Crystal & Symmetry & Theory & Calculated VBM–CBM gap [eV] & observed \\
\hline
hexagonal MoTe$_2$ & - & r2SCAN+D4 & 0.91 & band gap = 1.0 eV (2H) \\
La2IrIn8 & P4/mmm & r2SCAN & 0.00 & - \\
Ga1 O4 Sb1 & P$\bar{4}$2$_1$m, No. 113 & HSE06 & 3.12 & - \\
C2 Hg1 N2 S2 & C2/m, No. 12 & HSE06 & 3.43 & - \\
Cs1 Na2 Sb1 & Pmmn, No. 59 & r2SCAN+rVV10 & 0.87 & - \\
Ag1 Ra2 Te4 Tl1 & I$\bar{4}$2m, No. 121 & r2SCAN & 0.67 & - \\
Au2 O6 Sr3 & P1, No. 1 & r2SCAN & 1.53 & - \\
Rb1 Sb1 Sn1 & P6$_3$mc, No. 186 & HSE06 & 0.67 & - \\